Simulation summary

Crystal & Space group & Case & Theory & Remark & Result & experiment \\
\hline
Pb$_{3}$Zn$_{2}$Te$_{5}$ & I$\bar{4}$m2, #119 & - & DFT-HSE06 & - & theoretical density 5.886 g/cm^3; mean distance to the closest neighbouring atom 2.877 Å; unit cell dimension a 4.621 Å; unit-cell parameter c 36.74 Å; average distance from the Pb site to its 4 nearest neighbors 3.132 Å & - \\
TiRuNiAl & F-43m & - & DFT (LDA) & doubtful: the average over energy may be far from the value at the Fermi level itself, and can even change the other way & average DOS within approximately ±0.2 eV of the Fermi level 0.721 states/eV per atom & - \\
Mn$_{2}$FeAl & P4/mmm, #123 & same cell size and shape as Mn$_{2}$FeGa & DFT-PBEsol & - & frequency of the lowest Γ-point optical mode (negative values denote imaginary frequencies) 175.5 cm^-1 & - \\
quaternary Heusler VFeCoSi & - & - & TASK & doubtful & total magnetic moment per atom 0.48 Bohr magnetons per atom & VFeCoSi (alloy, Fm-3m): saturation moment per atom 0.525 μB (film, 10 K, saturation magnetisation) \\
SnGeAs$_{2}$ & I$\bar{4}$2d, #122 & - & MS1 & - & mean atomic volume 25.0 A^3/atom & - \\
RhCuTe$_{4}$ & P2/m, #10 & - & optB88-vdW & - & average DOS within approximately ±0.2 eV of the Fermi level 0.348 states/eV per atom & - \\
Au$_{2}$SiTe$_{3}$ & Cmc2$_{1}$, #36 & - & rVV10 & - & E$_{f}$ 0.05 eV/atom & - \\
Ba3GeO & Pm-3m & - & vdW-DF3-opt1 & - & calculated energy gap 0.00 eV & Ba3GeO (orthorhombic inverse perovskite, Pnma): band gap 0.58 eV (ceramic, 300 K, diffuse reflectance) \\
Cs$_{3}$Ag$_{2}$Br & P4/mmm, #123 & - & rev-vdW-DF2 & - & bulk modulus K 11 GPa & - \\
MgCd2Zn3O6 & P3m1 & - & DFT-PBEsol & without LO-TO splitting & highest optical phonon frequency at Γ 579 cm^-1 & - \\
cubic perovskite BaSiO3 & Pm-3m & - & DFT-PBEsol & - & calculated direct band gap 1.711 eV & - \\
HgTe & F$\bar{4}$3m, #216 & under biaxial strain of -4.5% in the (001) plane & r2SCAN+SOC & - & mean atomic volume 34.2 A^3/atom & unstrained HgTe (F-43m): volume 33.85 Å³/atom (diffraction) \\
Ta$_{3}$NbCo$_{4}$Si$_{4}$ & P$\bar{4}$3m, #215 & - & DFT-HSE06 & - & theoretical density 9.447 g/cm^3; mean distance to the closest neighbouring atom 2.411 Å; unit cell dimension a 5.571 Å; mean Nb–neighbor distance (4 nearest neighbors) 2.409 Å; mean Ta–neighbor distance (4 nearest neighbors) 2.414 Å & - \\
Ti$_{2}$NiPd$_{2}$ & Cm, #8 & - & DFT-PBEsol & - & mean Ni–neighbor distance (12 nearest neighbors) 2.697 Å; mean Pd–neighbor distance (12 nearest neighbors) 2.721 Å & - \\
Cs$_{2}$RbBi$_{3}$Te$_{2}$SSe$_{3}$ & P1, #1 & - & DFT-r2SCAN & - & ε$_{s}$ 44.1 & - \\
SrMn$_{2}$Sb$_{2}$ & P$\bar{3}$m1, #164 & - & DFT (LDA) & not the ground state; doubtful & mean atomic volume 22.9 A^3/atom & - \\
Rb4H2O2BrCl & Pm & - & DFT-PBEsol & - & E$_{f}$ -1.57 eV/atom & - \\
La$_{3}$ScO & Pm$\bar{3}$m, #221 & - & DFT-r2SCAN & - & average DOS within approximately ±0.2 eV of the Fermi level 0.861 states/eV per atom; arithmetic mean of the Voigt and Reuss shear moduli 31.70 GPa; Young's modulus (Voigt–Reuss–Hill average) 80.45 GPa; elastic tensor component C$_{11}$ 92.69 GPa; elastic tensor component C$_{12}$ 40.69 GPa; elastic tensor component C$_{44}$ 36.19 GPa & - \\
Ca$_{2}$Ga$_{3}$Ge & Cm, #8 & - & DFT-PBEsol & - & E$_{f}$ -0.52 eV/atom & - \\
In$_{2}$Ga$_{2}$AlSb$_{5}$ & I$\bar{4}$m2, #119 & - & PET-OMAD-S (machine-learned potential) & - & elastic tensor component C$_{44}$ 30.10 GPa; Poisson's ratio ν$_{H}$ in the Hill approximation 0.279; empirically estimated Vickers hardness 3.460 GPa; polycrystalline longitudinal elastic wave velocity v$_{l}$ 3.723 km s⁻¹; transverse sound velocity v$_{t}$ of the polycrystalline aggregate 2.062 km s⁻¹; Debye temperature from elastic constants 217.8 K & - \\
TaNbCu3Al3 & P4mm & +3% biaxial strain in the (001) plane, other dimensions held & DFT-r2SCAN & - & average DOS within approximately ±0.2 eV of the Fermi level 0.508 states/eV per atom; E$_{strained}$ − E$_{unstrained}$ 25.70 meV per atom; ⟨σ$_{∥}$⟩ (tension positive) 8.705 GPa & - \\
Ba$_{2}$AuIn$_{3}$ & Cm, #8 & under biaxial strain of +3% in the (001) plane & DFT-r2SCAN & without LO-TO splitting & highest optical phonon frequency at Γ 125 cm^-1 & - \\
YScCuNi & F$\bar{4}$3m, #216 & - & DFT-HSE06 & - & average DOS within approximately ±0.2 eV of the Fermi level 0.559 states/eV per atom; Fermi velocity averaged over the Fermi surface 6.108 10⁵ m/s & - \\
Ba$_{2}$Ni$_{3}$Ga & Pmm2, #25 & - & PET-OMat-S (machine-learned potential) & - & frequency of the lowest Γ-point optical mode (negative values denote imaginary frequencies) 61.97 cm^-1 & - \\
NaCdBi & F-43m & - & DFT (LDA) & - & mean atomic volume 27.8 A^3/atom & - \\
Ga$_{2}$Sc$_{2}$AlN$_{5}$ & R3m, #160 & at a pressure of 3 GPa & DFT-r2SCAN & - & unit cell dimension a 3.035 Å; unit-cell parameter c 36.98 Å; theoretical density 5.511 g/cm^3; mean distance to the closest neighbouring atom 2.127 Å; smallest first-neighbour distance of gallium 2.108 Å; longest Ga–neighbour distance in the first coordination sphere 2.141 Å & - \\
NaS & P$\bar{1}$, #2 & - & DFT-HSE06 & - & calculated energy gap 2.73 eV & - \\
Pt$_{3}$GeSi$_{2}$ & C222, #21 & - & DFT-PBEsol & - & theoretical density 12.44 g/cm^3; mean distance to the closest neighbouring atom 2.480 Å; unit cell dimension a 5.702 Å; cell parameter along the b axis 5.808 Å; unit-cell parameter c 5.755 Å; average distance from the Ge site to its 4 nearest neighbors 2.531 Å & - \\
Co$_{4}$Ti$_{3}$Ni & Im$\bar{3}$m, #229 & - & PET-OMat-S (machine-learned potential) & - & mean atomic volume 12.3 A^3/atom & - \\
ZnSb & P$\bar{1}$, #2 & - & PET-OMat-S (machine-learned potential) & - & E$_{f}$ -0.01 eV/atom & ZnSb (Pbca): formation enthalpy -3.5 kcal/mol, or -0.0759 eV/atom (298 K) \\
Sr$_{2}$N$_{2}$H & C2/c, #15 & - & PET-OMat-S (machine-learned potential) & - & mean atomic volume 18.3 A^3/atom & - \\
In$_{2}$Al$_{3}$P$_{5}$ & R$\bar{3}$m, #166 & - & MACE-MPA-0 (machine-learned potential) & - & E$_{f}$ -0.20 eV/atom & - \\